Simulation summary

## Ti2VMoC4 in R3m, Al substituting for Ti (site 1 of 2), 1 in 8
r2SCAN meta-GGA results
remark: doubtful: the cells may differ in a second way, such as a distortion that only some of them made, so their differences needn't come from the stated change
substitution energy: 2.71 eV

## In3ZnAsTe4 in #1, Sb atom occupying a Zn lattice site (Sb(Zn)), 1 in 4
GAM results
remark: doubtful: it includes the strain energy of another functional's geometry
substitution energy: 1.92 eV

## Bi3Ca4SbO14 in #12
DFT (PBEsol) results
volume: 13.8 Å³/atom

## Pd2Se3, neutral Se-on-Pd antisite (Se(Pd)) in a sheet, 20-atom cell
HLE16 results
electron affinity: 5.94 eV

## Au2ThK2Te4 in #12, Bi atom occupying a Te lattice site (Bi(Te)) (next to 2 Au), 1 in 16
r2SCAN meta-GGA results
calculated widest gap near the Fermi level: 0.758 eV
calculated gap between filled and empty levels: 0.000 eV

## Al8HfSc3 in #8
BLYP results
density of states within about 0.4 eV of the Fermi level: 0.503 states/eV per atom

## PdRhY2 in #225, (110)-oriented surface, 9.7 Å film
r2SCAN meta-GGA results
surface energy: 1.18 J/m2

## Ti4AgIn3 in Fmmm
optB88-vdW results
density of states within about 0.4 eV of the Fermi level: 1.053 states/eV per atom

## Ni2Pt3Co in #12, (010)-oriented surface, 8.0 Å film
DFT (PBEsol) results
work function: 4.94 eV

## InPt2Ca2 in #15, (100)-oriented surface, 9.7 Å film
optB88-vdW results
remark: doubtful: it includes the strain energy of another functional's geometry
surface energy: 1.12 J/m2

## Al2NiLu in #63, (110)-oriented surface, 11.1 Å film
HSE06 hybrid DFT results
calculated band gap: 0.00 eV

## Ba2Ti5O9 in P4/mmm, neutral H interstitial, 32-atom cell
r2SCAN meta-GGA results
density of states within about 0.4 eV of the Fermi level: 0.312 states/eV per atom

## Fe6BSi2 in #157
mBEEF results
density of states within about 0.4 eV of the Fermi level: 0.466 states/eV per atom
spin polarisation near the Fermi level: -52.93 %
largest spin moment on one atom: 2.371 μB

## Sn2Ir2Ba in #70, (010)-oriented surface, 11.5 Å film
r2SCAN meta-GGA results
mean distance to the nearest neighbour: 2.750 Å
distance between the film's outermost nuclei: 10.18 Å
shortest distance between two atoms: 2.559 Å

## Cu2La2O5 in #55
r2SCAN meta-GGA results
volume: 12.4 Å³/atom
observed: volume 12.53 Å³/atom (diffraction)

## Pd2Nb in #139, (110)-oriented surface, 7.1 Å film
HSE06 hybrid DFT results
remark: doubtful: it includes the strain energy of another functional's geometry
surface energy: 1.89 J/m2

## MgHfTi2C in P4/mmm, neutral Ti vacancy, 30-atom cell
r2SCAN-L results
density of states within about 0.4 eV of the Fermi level: 0.673 states/eV per atom

## Hf4O in R-3, neutral O vacancy (site 2 of 2), 30-atom cell, O-rich
r2SCAN meta-GGA results
remark: doubtful
formation energy: 5.91 eV

## Ga4InAsSb4 in #160
r2SCAN+SOC results
density of states within about 0.4 eV of the Fermi level: 0.038 states/eV per atom

## Sr2Bi2O5 in P21/c, Sb substituting for Bi, 1 in 8
DFT (PBEsol) results
calculated widest gap near the Fermi level: 1.964 eV
calculated gap between filled and empty levels: 1.964 eV

## Zn2AgSc in #216, (110)-oriented surface, 4.5 Å film
HSE03 results
work function: 3.98 eV

## ReMoS2Se2 in #6, 2D slab, 2 layers
TASK results
work function: 4.17 eV

## Y3CuZn2 in P4/mmm
DFT (PBEsol) results
volume: 21.2 Å³/atom

## AlCuCa in #62, (100)-oriented surface, 3.5 Å film
GAM results
calculated band gap: 0.00 eV